Crystal & Symmetry & System & Functional & Remark & Result & experimental value \\
\hline
PbFCl-type ZrOS & - & +1% uniaxial strain along [110] & DFT-r2SCAN & - & volume 13.8 Å³/atom & unstrained ZrOS (P213): volume 15.40 Å³/atom (diffraction) \\
rock salt CdO & - & - & PBE+rVV10L & doubtful & DOS within ~0.4 eV of E$_{F}$ 0.049 states/eV per atom & - \\
HfZrSe$_{4}$ & P$\bar{3}$m1 & - & rev-vdW-DF2 & - & unit cell dimension a 3.751 Å; c 24.61 Å; ρ 6.486 g/cm^3; mean nearest-neighbor separation 2.685 Å & - \\
Ga$_{2}$AlP$_{3}$ & I$\bar{4}$m2 & on the lattice of Ga2AlAs3 & DFT-PBEsol & - & incompressibility 48 GPa & - \\
Cd$_{4}$SSe$_{2}$Te & P4mm & - & rev-vdW-DF2 & - & volume 24.0 Å³/atom & - \\
HfSi2Ge3 & I-4m2 & - & MACE-MPA-0 (machine-learned potential) & doubtful: it relaxed to a cell whose proportions differ from the given one's by over 8% & volume 23.6 Å³/atom & - \\
SnPbBr$_{4}$ & P2/m & +3.6% shear strain between [010] and [001] & DFT (LDA) & - & hole effective mass (harmonic mean over directions) 0.888 m₀ & - \\
PtCoO$_{2}$ & R$\bar{3}$m & at 4.5 GPa & DFT-PBEsol & doubtful & DOS within ~0.2 eV of E$_{F}$ 0.185 states/eV per atom; ħω_p,c 0.211 eV; ρλ along the c-axis 6645 10⁻¹⁶ Ω m² & - \\
In2AlAs3 & I-4m2 & - & GW (G0W0@PBE) & - & computed minimum direct band gap 0.938 eV & - \\
AlB$_{5}$N$_{6}$ & R3 & at 6 GPa & GFN1-xTB (tight binding) & doubtful & electron effective mass 2.27 m₀ & - \\
Ca4ZnO5 & I4/mmm & - & DFT-PBE & - & computed band gap E$_{g}$ 2.44 eV & - \\
alpha-GaN & - & +1.5% biaxial strain in the (11-20) plane & GFN1-xTB (tight binding) & - & minimum optical phonon frequency ω$_{min}$ at the Γ point (imaginary modes negative) 98.03 cm^-1 & - \\